Simulation summary

At the PBEsol+D3 level, Al₃SbAs₂ [I-4m2, No. 119] (remark: doubtful) shows a me* of 0.33 m_e.
At the LDA (VWN) level, Pt2GeSi [P4/mmm] (on the lattice of Ru2GeSi) shows a N(E) within ~0.2 eV of EF of 0.280 states/eV per atom and a mean Fermi velocity ⟨vF⟩ of 10.10 10⁵ m/s.
According to DFT-LDA, MgAg2In [Fm-3m] has a N(E) within ~0.2 eV of EF of 0.197 states/eV per atom and a mean Fermi velocity ⟨vF⟩ of 14.52 10⁵ m/s.
At the optB86b-vdW level, TaNbMo₂ [P2/m, No. 10] shows a N(E) within ~0.2 eV of EF of 0.660 states/eV per atom and a mean Fermi velocity ⟨vF⟩ of 6.077 10⁵ m/s.
According to GGA-PBEsol, hexagonal TiB₂ (+2% (0001) biaxial strain, out-of-plane dimension fixed) has a (ρλ)_c of 27.15 10⁻¹⁶ Ω m², a strain energy of 14.94 meV/atom and an average in-plane stress (tensile positive) of 13.68 GPa.
According to GGA-PBEsol, wurtzite ZnS [P6₃mc, No. 186] (under biaxial strain of +2.25% in the (0001) plane) has a V/N of 20 Å³/atom. Measurements on unstrained ZnS (P63mc) find a volume of 19.81 Å³/atom (diffraction).
At the GW (G0W0@PBE) level, rutile GeO₂ (under biaxial strain of +1% in the (001) plane) shows a calculated Eg^dir of 3.573 eV. Experimentally, unstrained GeO2 (rutile, P42/mnm) has an optical gap of 5.35 eV (direct-allowed transition).
According to GGA-PBE, CrB-type NbB [Cmcm, No. 63] has a formation energy from the elements of -0.8 eV per atom.
At the r²SCAN level, WRu₂Al [Fm-3m, No. 225] shows an elastic modulus C44 of 127.6 GPa, a ħω_p (directional average) of 4.023 eV, a direction-averaged resistivity scaling figure of merit (ρ0λ) of 9.053 10⁻¹⁶ Ω m² and an isotropic Poisson ratio (VRH) of 0.405.
According to GGA-PBEsol, TaTiC [R3m, No. 160] has a N(E) within ~0.2 eV of EF of 0.669 states/eV per atom and a mean Fermi velocity ⟨vF⟩ of 3.630 10⁵ m/s.
According to GGA-PBEsol, WMoC [P3m1] has a Debye temperature ΘD from the average sound velocity of 507.4 K.
At the GGA-PBEsol level, AlSb [F-43m, No. 216] (pressure: 2 GPa) shows an isotropic Poisson ratio (VRH) of 0.298, a speed of sound (longitudinal, polycrystalline) of 4.816 km/s, a shear sound speed (polycrystalline) of 2.584 km/s and a Debye temperature ΘD from the average sound velocity of 282.4 K. When AlSb (F-43m) at ambient pressure is measured, the Poisson's ratio is 0.26 (polycrystal, 298 K), the longitudinal speed of sound is 4.85 km/s (298 K) and the transverse speed of sound is 2.84 km/s. When AlSb (sphalerite, F-43m) at ambient pressure is measured, the Debye temperature is 295 K (300 K).
According to GGA-PBEsol, GaAlN₂ [R3m, No. 160] has a lattice parameter a of 3.138 angstrom, a unit-cell edge length c of 30.74 angstrom, a ρ of 4.740 g/cm³ and a mean nearest-neighbor separation of 1.910 angstrom.
According to GGA-PBEsol, gray tin (Sn) (under biaxial strain of -3% in the (001) plane) has a ρ of 5.806 g/cm³, a mean nearest-neighbor separation of 2.807 angstrom, a shortest center-to-vertex distance in the Sn coordination polyhedron of 2.807 angstrom, a maximum first-shell bond length around tin of 2.807 angstrom and a perpendicular strain ε⊥ along the (001) normal of 3.174 %. In experiments on unstrained Sn (grey, diamond, Fd-3m), the density is 5.75 g/cm³ (298 K).
According to MACE-MPA-0 (machine-learned potential), Ni3Sc2S2 [R-3m] has a B0 of 87 GPa.
At the GGA-PBEsol level, Ruddlesden-Popper Sr₂TiO₄ [I4/mmm, No. 139] (ε_[001] = -1.5%, uniaxial) (remark: without LO-TO splitting) shows a highest Γ-point phonon frequency of 583 1/cm. When unstrained Sr2TiO4 (I4/mmm) is measured, the highest zone-centre phonon is 578 cm⁻¹ (powder, Raman).
According to GGA-PBEsol, VTaCO [P-6m2, No. 187] has a formation energy from the elements of -0.9 eV per atom.
According to GGA-PBEsol, zincblende AlP (under biaxial strain of +2% in the (001) plane) has a calculated Eg^dir of 2.868 eV. Experiment gives unstrained AlP (zincblende, F-43m) a smallest direct gap of 3.62 eV (298 K).
At the EAM (force field) level, TiAgCuAl [P4mm] shows a Hill-averaged shear modulus GH of 31.62 GPa, a VRH Young's modulus of 85.95 GPa, an elastic modulus C11 of 167.3 GPa, an elastic modulus C12 of 66.83 GPa, an elastic modulus C13 of 90.59 GPa and an elastic modulus C33 of 104.2 GPa.
At the GGA-PBEsol level, cuprite (Cu₂O) (under biaxial strain of +0.5% in the (001) plane) (remark: without LO-TO splitting) shows a highest Γ-point phonon frequency of 655 1/cm. Measurements on unstrained Cu2O (cuprite, Pn-3m) find a highest zone-centre phonon of 605 cm⁻¹ (single crystal, infrared reflectance with Kramers-Kronig transformation).
At the GGA-PBEsol level, Heusler TiCu₂Al shows a N(E) within ~0.2 eV of EF of 0.420 states/eV per atom, a mean Fermi velocity ⟨vF⟩ of 5.023 10⁵ m/s, a Hill-averaged shear modulus GH of 64.19 GPa, a VRH Young's modulus of 168.3 GPa, an elastic modulus C11 of 186.4 GPa and an elastic modulus C12 of 129.3 GPa.
At the GGA-PBE level, BN [F-43m, No. 216] (under biaxial strain of -1% in the (111) plane) shows a V/N of 6 Å³/atom. Experimentally, unstrained BN (F-43m) has a volume of 5.91 Å³/atom (diffraction).
At the GGA-PBEsol level, CdGeP2 [I-42d] (on the lattice of ZnGeP2) shows a me* of 0.33 m_e.
According to PET-OMAD-S (machine-learned potential), coloradoite (HgTe) (remark: without LO-TO splitting) has a highest Γ-point phonon frequency of 109 1/cm. In experiments on HgTe (zinc blende, F-43m), the highest zone-centre phonon is 116 cm⁻¹ (film, 1.5 K, resonant Raman scattering).
According to GGA-PBEsol, fluorite-type ScH₂ [Fm-3m, No. 225] has a V/N of 9 Å³/atom. In the lab, ScH2 (Fm-3m) shows a volume of 9.12 Å³/atom (diffraction).
At the r²SCAN level, LuS [Fm-3m, No. 225] (same cell size and shape as ScS) shows a N(E) within ~0.2 eV of EF of 0.360 states/eV per atom, a mean Fermi velocity ⟨vF⟩ of 10.69 10⁵ m/s, a ħω_p (directional average) of 7.944 eV and a direction-averaged resistivity scaling figure of merit (ρ0λ) of 8.655 10⁻¹⁶ Ω m².
According to r²SCAN, NbWAl₆ [Cmmm, No. 65] has a calculated band gap Eg of 0.0 eV.
At the PET-OMat-S (machine-learned potential) level, WGeSi [Fdd2, No. 43] shows a wavenumber of the lowest-lying optical phonon at the Brillouin zone centre (negative if imaginary) of 119.6 1/cm.
According to GW (G0W0@PBE), half-Heusler ScAuSn [F-43m, No. 216] has a calculated Eg^dir of 1.680 eV.
According to r²SCAN, Ti₂VC₂N [I4mm, No. 107] has an in-plane ρλ product of 8.166 10⁻¹⁶ Ω m², a (ρλ)_c of 13.99 10⁻¹⁶ Ω m², an isotropic Poisson ratio (VRH) of 0.206, a speed of sound (longitudinal, polycrystalline) of 10.32 km/s, a shear sound speed (polycrystalline) of 6.277 km/s and a Debye temperature ΘD from the average sound velocity of 974.6 K.
At the GGA-PBE level, TiWMoAl [F-43m, No. 216] (remark: without LO-TO splitting) shows a highest Γ-point phonon frequency of 328 1/cm.
At the PBEsol+D3 level, Au2S [Pn-3m] (+2% biaxial strain in the (001) plane, other dimensions held) shows a strain energy of 10.05 meV/atom and an average in-plane stress (tensile positive) of 3.274 GPa.